DFT results

crystal, symmetry, case, functional, remark, result, lab value
scheelite-type BaMoO4, I41/a, -, vdW-DF2, -, atomic volume 17.8 Å^3/atom, "volume 16.67 Å³/atom (298 K, diffraction)"
Ni2CuGa, I4/mmm, -, PET-OMat-S (machine-learned potential), -, C44 105.1 GPa; Poisson's ratio (Voigt–Reuss–Hill average) 0.318; longitudinal sound velocity vl (polycrystalline) 5.402 km s⁻¹; transverse elastic wave velocity in the polycrystal 2.792 km s⁻¹; Debye temperature from elastic constants 410.1 K, -
Mo₃B₄, "Immm, no. 71", -, DFT-HSE06, -, Debye temperature from elastic constants 771.2 K, -
CaCu5-type SrPt₅, -, -2.4% biaxial strain parallel to (101̄0), DFT-PBEsol, -, min. optical phonon freq. at Γ (imag. as negative) 63.88 1/cm, -
HfAuZn₂, "F4̄3m, no. 216", -, DFT-HSE06, -, atomic volume 16.9 Å^3/atom, -
Cs₂TiI₆, "Fm3̄m, no. 225", -, MS0, -, computed minimum direct energy gap 1.433 eV, -
TiO3, P63/mmc, -, DFT-r2SCAN, -, atomic volume 13.9 Å^3/atom, -
YScInN₃, "P3m1, no. 156", -, DFT-PBEsol, -, B0 185 GPa, -
La₃RuZn₂, "P4/mmm, no. 123", "-2.4% (001) biaxial strain, out-of-plane dimension fixed", DFT-PBEsol, without LO-TO splitting, highest phonon wavenumber at q = 0 (without LO–TO splitting) 144 1/cm, -
AlSb, -, -1.5% biaxial strain parallel to (110), PET-OMAD-S (machine-learned potential), -, atomic volume 28.5 Å^3/atom, unstrained AlSb (F-43m): volume 28.86 Å³/atom (diffraction)
ordered Cd₀.₄Hg₀.₄Zn₀.₂Te, "Imm2, no. 44", -, PET-OMat-S (machine-learned potential), -, atomic volume 35.1 Å^3/atom, -
SrGdO₄, "Cm, no. 8", in the SrLaO₄ lattice, DFT-PBEsol, "doubtful: the cells may be in different spin or electronic states, so their differences needn't come from the stated change", net spin moment 1.00 μB/atom, -
WCo₄Al₃, "I4/mmm, no. 139", -, DFT-HSE06, -, net spin moment 0.39 μB/atom, -
NbCdBr₄, "C2/m, no. 12", -, r2SCAN+D3(BJ), -, formation energy from the elements -0.95 eV per atom, -
ScZrCoZn, "P4mm, no. 99", under +4.5% shear between [001] and [100], DFT-PBEsol, -, Fermi velocity averaged over the Fermi surface 2.514 10⁵ m/s; DOS spin polarization near EF -6.71 %; strain energy per atom 5.170 meV/atom; σ_shear 2.129 GPa, -
InSn, Pm-3m, -, vdW-DF3-opt2, -, DOS near EF (about ±0.2 eV) 0.540 states/eV per atom; Fermi velocity averaged over the Fermi surface 12.63 10⁵ m/s, -